Computed values

Q: What does DFT-PBEsol give for CaAgIn$_5$ (P4/mmm)?
A: The volume is 24.4 Å³ per atom.

Q: What does DFT-PBEsol give for Sc$_3$CuO$_6$ (P-1)?
A: The volume is 10.7 Å³ per atom.

Task: estimate the hybrid DFT (HSE06) result for LaNbO$_4$ (P4/nbm).
Answer: volume 13.9 Å³ per atom
Measurements on LaNbO4 (C2/c) find a volume of 13.85 Å³/atom (diffraction).

Q: What does hybrid DFT (HSE06) give for RbAu$_2$PS$_4$ (I222)?
A: The volume is 27.7 Å³ per atom.

Task: estimate the hybrid DFT (HSE06) result for CsAg$_2$Cl$_3$ (Immm).
Answer: volume 29.3 Å³ per atom

Q: What does DFT-PBEsol give for TiTaC$_2$ (R3m)?
A: The volume is 10.7 Å³ per atom.

Q: What does DFT-PBEsol give for PbTe$_2$ (I4/mcm)?
A: The volume is 32.1 Å³ per atom.

Q: What does WC give for RhNiCu$_2$ (Fm-3m)?
A: The volume is 12.0 Å³ per atom.

Task: estimate the vdW-DF2 result for LaAuGa$_3$ (I4mm).
Answer: volume 23.8 Å³ per atom

Q: What does MACE-MPA-0+D3(BJ) (machine-learned potential) give for Ba2MgTeO6 (Fm-3m)?
A: The volume is 13.7 Å³ per atom.

Q: What does DFT (r2SCAN) give for In2GaAl3N6 (P3m1)?
A: The volume is 12.2 Å³ per atom.

Task: estimate the hybrid DFT (HSE06) result for Nb$_2$Mo$_3$ (R-3m).
Answer: volume 16.3 Å³ per atom

Q: What does vdW-DF2 give for HfMn4Zn (F-43m)?
A: The volume is 13.8 Å³ per atom.

Task: estimate the vdW-DF-cx result for MnAu2 (I4/mmm).
Answer: volume 16.1 Å³ per atom

Task: estimate the MS-PBEl result for ZrTiPd$_2$Cu$_2$Al$_2$ (P-4m2).
Answer: volume 15.1 Å³ per atom

Q: What does DFT-PBEsol give for InGa$_5$PBi$_5$ (P3m1)?
A: The volume is 30.6 Å³ per atom.

Task: estimate the DFT-PBEsol result for MnPdPt$_2$O$_6$ (Cmmm) (remark: not the ground state).
Answer: volume 11.2 Å³ per atom

Q: What does DFT (r2SCAN) give for infinite-layer SrCuO$_2$ (P4/mmm) (uniaxial strain ∥ [110]: +1.2%)?
A: The volume is 13.2 Å³ per atom.

Q: What does AM05 give for MgHfZnGa (Pmmm)?
A: The volume is 17.1 Å³ per atom.

Task: estimate the r2SCAN+D3(BJ) result for Y2Sc3In2N7 (R3m) (-3% biaxial strain in the (0001) plane).
Answer: volume 12.0 Å³ per atom

Task: estimate the DFT-PBEsol result for WNbC$_2$ (R3m).
Answer: volume 10.7 Å³ per atom

Task: estimate the DFT (r2SCAN) result for half-Heusler VCoGe.
Answer: volume 13.6 Å³ per atom

Task: estimate the PET-OMAD-S (machine-learned potential) result for V$_4$Mo (R-3m) (under an applied pressure of 4 GPa).
Answer: volume 13.1 Å³ per atom

Task: estimate the HISS result for NiAsS (Pmn2$_1$).
Answer: volume 15.4 Å³ per atom
Experimentally, NiAsS (P213) has a volume of 15.34 Å³/atom (diffraction).

Q: What does r2SCAN+D4 give for zinc-blende HgTe?
A: The volume is 35.1 Å³ per atom.
Experimentally, HgTe (F-43m) has a volume of 33.70 Å³/atom (diffraction).

Q: What does vdW-DF2 give for Mo2Al (P-3m1)?
A: The volume is 16.4 Å³ per atom.

Q: What does EAM (force field) give for Zr6Ti4AgAu (I4/mmm)?
A: The volume is 20.5 Å³ per atom.

Q: What does DFT (LDA) give for Ag$_3$CuS$_2$ (R-3m)?
A: The volume is 22.6 Å³ per atom.
In the lab, Ag3CuS2 (I41/amd) shows a volume of 18.41 Å³/atom (diffraction).

Q: What does rMS-RPBEl give for Ca$_3$Ag$_2$Al (P4/mmm)?
A: The volume is 26.6 Å³ per atom.

Task: estimate the DFT-PBEsol result for Ti$_2$MoRu (P4/mmm).
Answer: volume 14.7 Å³ per atom

Q: What does hybrid DFT (HSE06) give for PbTiO$_3$ (P2$_1$/m) (+3% (100) biaxial strain)?
A: The volume is 16.1 Å³ per atom.
In experiments on unstrained PbTiO3 (P4mm), the volume is 12.62 Å³/atom (298 K, diffraction).

Task: estimate the OFR2 result for Cd2HgZnS4 (Pmm2).
Answer: volume 23.6 Å³ per atom